compound  space group  case  experiment  theory  remark  electron-phonon resistivity at 300 K [μΩ cm]
fcc Ir  -  +3.6% uniaxial deformation along [001], cell otherwise fixed  unstrained Ir (Fm-3m): resistivity = 5.3 μΩ cm (298 K, near room temperature)  r2SCAN  -  6.0
Ti₂CGe MAX phase  P6₃/mmc  -  resistivity = 30 μΩ cm (211 MAX phase, 300 K)  PBEsol  -  16.1
rock-salt TiN  -  -  resistivity = 25 μΩ cm (rock-salt)  PBEsol  -  14.2
Ru2CuNi  P3m1  on the lattice of Ru2IrNi  -  PBEsol  -  18.3
tetragonal SnSb  I4mm  -  SnSb (alloy, R-3m): resistivity = 28 μΩ cm (295 K, four-probe)  PBEsol  -  11.6
fluorite-type NbH₂  Fm3̄m  -2.4% uniaxial deformation along [001]  -  PBEsol  -  11.5
fcc Ca  -  ε_biax = -4.5% in the (001) plane, all other strains zero  unstrained Ca (fcc, Fm-3m): resistivity = 3.6 μΩ cm (295 K)  PBEsol  doubtful  16.2
AlB2-type YB₂  P6/mmm  ε_biax = +1.5% in the (101̄0) plane, all other strains zero  unstrained YB2 (P6/mmm): resistivity = 39 μΩ cm (298 K)  r2SCAN  -  16.0
B1 ScSb  -  1.5 GPa  -  PBEsol  -  14.4
rhombohedral Li₅Sn₂  R3̄m  -  -  PBEsol  -  16.3
tetragonal TaCo₂Al  P4/mmm  -  -  PBEsol  -  16.9
hexagonal TiAgAl₂  P6̄m2  -  -  r2SCAN  -  23.9
B2 RhY  -  -  -  r2SCAN  -  6.2
cubic Zr₄CN₃  Pm3̄m  -  -  r2SCAN  -  16.1
hexagonal TiWN₂  P6̄m2  -  -  PBEsol  doubtful  29.6
AuCu3-type YIn₃  Pm3̄m  +0.5% biaxial strain parallel to (001)  unstrained YIn3 (Pm-3m): resistivity = 8 μΩ cm (single crystal, 295 K, four-wire resistance)  PBEsol  -  12.9
A15 Mo₃Si  Pm3̄n  using the Mo₃Ge cell parameters  unstrained Mo3Si (cubic, Pm-3n): resistivity = 21.6 μΩ cm  PBEsol  -  14.4
Mo  Im-3m  -  resistivity = 5.4 μΩ cm (298 K)  PBEsol  -  5.3
L12 MgAg₃  Pm3̄m  -1.6% biaxial strain parallel to (001)  -  PBEsol  -  3.0
tetragonal TiNbC₂  I4₁/amd  -  -  PBEsol  -  16.8
tetragonal LaRhSi₃  I4mm  -  -  PBEsol  -  28.3
tetragonal TiTaNb₂  P4mm  using the TiTaW₂ cell parameters  -  PBEsol  -  34.3
ScSe  P63/mmc  on the lattice of ScTe  -  r2SCAN  -  90.2
hexagonal HfB₂  -  -  resistivity = 11 μΩ cm  r2SCAN  -  5.0
B1 ZrN  -  -  resistivity = 20 μΩ cm (ceramic)  r2SCAN  -  14.7
tetragonal TiAlCu₂  P4mm  -  -  PBEsol  -  23.2
trigonal TiTa₃Al₂C₂  P3m1  -  -  PBEsol  -  20.5
tetragonal TiHfCN  P4/mmm  -  -  r2SCAN  -  16.0
purple plague (AuAl₂)  Fm3̄m  -  resistivity = 7.9 μΩ cm (face-centred cubic)  r2SCAN  -  6.0
cubic CuPd  Pm3̄m  using the BePd cell parameters  -  PBEsol  -  2.7
Ag  Fm-3m  at 5 GPa  Ag (cubic, Fm-3m) at ambient pressure: resistivity = 1.59 μΩ cm (293 K)  PBEsol  -  1.4
hexagonal Ru₃Rh  P6̄m2  -  -  PBEsol  -  8.4